Na4Mn2(P2O7)F6 (P2/c): calculated and measured properties

### Volume
| source | value | notes |
|---|---|---|
| r2SCAN+U | 12.11 Å³/atom | calculated |
| experiment | 12.12 Å³/atom | 100 K, diffraction |